Experimentally, CdS (F-43m) has a volume of 24.81 Å³/atom (diffraction). When NaCl-type cadmium sulfide is calculated with SevenNet-l3i5 (machine-learned potential), the volume is 20.9 A^3/atom. When Ru7Co (Fm-3m) (+1.6% biaxial strain in the (001) plane) is calculated with HSE06, the volume is 13.1 A^3/atom. When CuPdCa3 (P21/m, no. 11) is calculated with GGA-PBEsol, the mean density of states in a window of roughly ±0.2 eV centred on EF is 0.465 states/eV per atom. When MgAgAs-type PtTiGe (+1.2% shear strain between [001] and [110]) is calculated with MS2, the orientationally averaged effective hole mass (harmonic average) is 0.670 m_e. When carbon diselenide (Cmce, no. 64) (at 1 GPa) is calculated with HSE06+D3, the computed lowest direct bandgap is 2.814 eV and the H − H(R-3c) is -10.49 meV/atom. When La6CuPdAl6Si4 (P-62m) is calculated with GGA-PBEsol, the volume is 21.5 A^3/atom. When C9H8BrNTe (P-1, no. 2) is calculated with r2SCAN+D3(BJ) (remark: doubtful: it includes the strain energy of another functional's geometry), the formation energy is 0.07 eV atom⁻¹. We ran GGA-PBEsol on Mg2PbSe3 (P21/m, no. 11) (remark: doubtful) and found that its CBM effective mass is 0.22 m_e. When Ge2Si3C7 (Amm2, no. 38) (at 3 GPa) is calculated with HSE06, the computed band gap Eg is 0.00 eV. We ran r²SCAN on AlYCO (R-3m, no. 166) (-2.4% uniaxial strain along [11-20]) and found that its orientationally averaged effective hole mass (harmonic average) is 0.432 m_e, its strain energy is 7.040 meV/atom and its axial stress under uniaxial loading (tensile positive) is -6.939 GPa. We ran HSE06 on BiScO4 (Cmmm, no. 65) (+1% biaxial strain in the (010) plane) and found that its threshold energy for strong absorption (10 per micrometer) is 3.454 eV, its reflectance R at λ = 589 nm is 14.70 % and its refractive index n (λ = 589 nm) is 2.244. When VTi2Si2 (P4/mbm, no. 127) is calculated with SCAN+rVV10, the reflectance R at λ = 589 nm is 50.59 %, the refractive index n (λ = 589 nm) is 3.284, the extinction coefficient κ (λ = 589 nm) is 2.869, the refractive index n (λ = 193 nm) is 2.112 and the extinction coefficient κ (λ = 193 nm) is 2.225.